First-principles data

| Formula | Space group | Case | Method | Remark | Result | expt. |
|---|---|---|---|---|---|---|
| Hf₂ZrO₆ | No. 71 | - | MACE-MPA-0 (machine-learned potential) | - | average volume per atom 11 Å^3/atom | - |
| GeSiC₂ | No. 187 | biaxial ε_∥ = +1.5%, (0001) plane | PBE+D3(BJ) | - | elastic strain energy 12.05 meV per atom; mean in-plane normal stress in the tension-positive convention 8.598 GPa | - |
| PdPt₂NiSi₂ | No. 166 | - | DFT-PBE | doubtful: it includes the strain energy of another functional's geometry | ΔE_f -0.3 eV atom⁻¹ | - |
| RuAs | No. 62 | - | SCAN | - | DOS within ~0.2 eV of E_F 0.649 states/eV per atom | - |
| vacancy-ordered double perovskite Cs₂SnCl₆ | No. 225 | - | MACE-MPA-0 (machine-learned potential) | - | VRH shear modulus G 6.01 GPa; VRH-averaged elastic modulus E 14.78 GPa; C11 18.47 GPa; C12 4.40 GPa; C44 5.41 GPa; Poisson's ratio (Voigt–Reuss–Hill average) 0.229 | - |
| SnCO₄ | No. 82 | +2.4% equibiaxial strain in (001), other strain components zero | GW (G0W0 from PBE) | - | calculated bandgap energy 4.6 eV | - |
| TiSiN | No. 109 | biaxial ε_∥ = -0.8%, (001) plane | DFT-PBE | - | average volume per atom 11 Å^3/atom | - |
| Ge₂Si | No. 156 | - | HSE06@PBE | - | calculated bandgap energy 1.0 eV | - |
| HgZn₅S₆ | No. 156 | - | Stillinger-Weber (force field) | - | VRH shear modulus G 22.77 GPa; VRH-averaged elastic modulus E 62.26 GPa; C11 106.1 GPa; C12 59.56 GPa; C13 62.98 GPa; C33 120.4 GPa | - |
| Nb₂O₅ | No. 59 | - | r2SCAN+rVV10 | - | calculated minimum vertical band gap 3.414 eV | Nb2O5 (orthorhombic, Pbam): band gap = 3.5 eV |
| ZnSnGe₂O₇ | No. 5 | - | DFT-r2SCAN | - | ΔE_f -1.8 eV atom⁻¹ | - |
| Mg₃Zn₂Se₅ | No. 139 | - | DFT-PBEsol | - | average volume per atom 19 Å^3/atom | - |
| orthorhombic SiSe₂ | - | biaxial ε_∥ = +0.5%, (100) plane | DFT (LDA) | - | average volume per atom 27 Å^3/atom | unstrained SiSe2 (Ibam): volume = 28.25 Å³/atom (diffraction) |
| cubic perovskite CaRuO₃ | - | - | DFT (LDA) | - | DOS within ~0.2 eV of E_F 0.847 states/eV per atom; spin polarization near the Fermi level 12.80 %; maximum spin magnetic moment on a single atom 0.504 μB | - |
| Hf₂CN | No. 123 | - | DFT-PBE | - | crystal density 13.14 g/cm^3; mean NN distance 2.295 Å; a-axis lattice constant 3.246 Å; lattice parameter c 4.592 Å; avg. NN distance at the Hf site (6 neighbors) 2.295 Å | - |
| MgGeO₂ | No. 99 | at 1.5 GPa | DFT-PBE | - | directionally averaged hole effective mass (harmonic mean) 1.125 m0 | - |
| fluorite-type Al₂Cu | - | - | BLYP | - | calculated bandgap energy 0.0 eV | Al2Cu (Al2Cu type, I4/mcm): band gap = 0 eV (a metal, no gap) |
| BeNi | Pm-3m | - | DFT-PBE | - | DOS within ~0.2 eV of E_F 0.494 states/eV per atom; mean Fermi speed 4.460 10⁵ m/s | - |
| InS | - | 2D slab, uniaxial Δa/a_0 = -1.2%, with a the shortest lattice vector | AM05 | - | CBM depth below vacuum 4.4 eV | - |
| GeSi₅N₈ | No. 6 | biaxial ε_∥ = +1%, (010) plane | DFT-PBEsol | - | maximum distance from Si to its first-shell neighbors 1.770 Å; strain perpendicular to the (010) plane -0.407 % | - |
| VSe | No. 194 | - | DFT-PBE | not the ground state | ΔE_f -0.5 eV atom⁻¹ | - |
| WPtS₄ | No. 10 | - | optB88-vdW | - | DOS within ~0.2 eV of E_F 0.469 states/eV per atom | - |
| Pb₂Si₄CGe₅ | No. 156 | at 3 GPa | DFT-r2SCAN | - | DOS within ~0.4 eV of E_F 0.315 states/eV per atom | - |
| 2H-CuAlO₂ | - | [0001] axis strained uniaxially by -3% | DFT-HSE06 | - | calculated minimum vertical band gap 3.967 eV | - |
| Hf₂Zr₂CN₃ | No. 160 | +3% strain along [0001], no Poisson relaxation | DFT-PBEsol | - | mean NN distance 2.276 Å; minimum first-shell coordination distance d_min of Hf 2.246 Å; maximum distance from Hf to its first-shell neighbors 2.338 Å | - |
| Li₂ClBr | No. 156 | biaxial ε_∥ = +1%, (0001) plane | DFT-PBEsol | - | lowest zone-center optical phonon frequency (negative if imaginary) 60.10 cm^-1; mean high-frequency relative permittivity 2.691 | - |
| SnSiSSe₃ | - | 2D slab | DFT-r2SCAN | - | a-axis lattice constant 3.607 Å; b-axis lattice constant 6.318 Å; mean NN distance 2.481 Å; thickness between the outermost atoms 3.079 Å; minimum first-shell coordination distance d_min of Sn 2.581 Å; maximum distance from Sn to its first-shell neighbors 2.677 Å | - |
| Y₂Sc₃InN₆ | No. 8 | - | MACE-MPA-0+D3(BJ) (machine-learned potential) | - | average volume per atom 13 Å^3/atom | - |
| Ba₂ZrSnO₆ | No. 123 | - | rigid-ion Morse (force field) | - | VRH shear modulus G 99.11 GPa; VRH-averaged elastic modulus E 248.2 GPa; C11 325.0 GPa; C12 88.81 GPa; C13 90.37 GPa; C33 315.0 GPa | - |
| ZrSi₃O₈ | No. 42 | - | GLLB-SC | - | calculated minimum vertical band gap 9.028 eV | - |
| Sc₃InN₄ | No. 166 | - | PET-OMat-S (machine-learned potential) | - | VRH shear modulus G 118.0 GPa; VRH-averaged elastic modulus E 291.6 GPa; C11 369.1 GPa; C12 101.2 GPa; C13 89.10 GPa; C33 360.4 GPa | - |
| TiSnS4 | - | sheet, -1.5% uniaxial strain along a shortest lattice vector | DFT-PBEsol | - | DOS within ~0.2 eV of E_F 0.150 states/eV per atom | - |